DFT results

orthorhombic MnCo2Pd4Pt (Fmm2, No. 42); DFT-PBEsol; volume: 14 Å³ per atom
VSnPtSe6 (Cm), spins alternating (010) planes; HSE06+D3(BJ); largest spin moment on one atom: 1.848 μB
hexagonal Y3PdIn5 (P-62m, No. 189), +0.75% uniaxial strain along [1-100]; DFT-r2SCAN; lattice constant a: 7.489 Å; lattice constant c: 4.485 Å; density: 7.253 g/cm³; mean distance to the nearest neighbour: 2.921 Å; shortest distance from Y to its first shell of neighbours: 2.999 Å; longest distance from Y to its first shell of neighbours: 3.499 Å
hexagonal Ir7Pd2 (P-62m, No. 189); DFT-PBEsol; formation energy: 0.2 eV per atom
rocksalt sodium fluoride, -0.8% biaxial strain in the (001) plane; PBEsol+D3(BJ); volume: 12 Å³ per atom [observed: unstrained NaF (Fm-3m): volume = 12.49 Å³/atom (341 K, diffraction)]
Ga4NAs2P (R3m); DFT-HSE06; theoretical band gap: 0.0 eV
hexagonal TiPdGe (P-62m, No. 189), +2.4% uniaxial strain along [0001]; optB88-vdW; density of states within about 0.2 eV of the Fermi level: 0.601 states/eV per atom
cubic Sr2AuSb (Fm-3m, No. 225); DFT-r2SCAN; formation energy: -1.1 eV per atom
HfSTe (R-3m), at 6 GPa; SCAN+rVV10; theoretical band gap: 0.0 eV
RbNaMgCdBi2 (Pmm2); DFT (LDA); volume: 31 Å³ per atom
tetragonal TaNb7 (I4/mmm, No. 139); DFT-HSE06; lowest optical phonon at the zone centre (negative if imaginary): 99.75 cm⁻¹
CuC2N3 (Cmcm), +1% uniaxial strain along [001]; HSE06+D3; mean electron effective mass: 0.44 electron masses
Cd3Zn2Se2Te3 (Imm2); DFT-PBEsol; hole mass (harmonic mean over directions): 0.148 m_e
tetragonal Sr2Fe2OSe2F2 (I4/mmm, No. 139), spins alternating (101) planes; DFT (LDA); net magnetic moment: 0.0 μB per atom
cubic Fe4PtPd (F-43m, No. 216), +2% uniaxial strain along [001]; DFT-PBEsol; density: 11.76 g/cm³; mean distance to the nearest neighbour: 2.472 Å; shortest distance from Pt to its first shell of neighbours: 2.747 Å; longest distance from Pt to its first shell of neighbours: 2.888 Å; mean transverse strain: -0.632 %
orthorhombic W2Pt2AgAu (Imma, No. 74); OFR2 (remark: doubtful: it includes the strain energy of another functional's geometry); formation energy: -0.1 eV per atom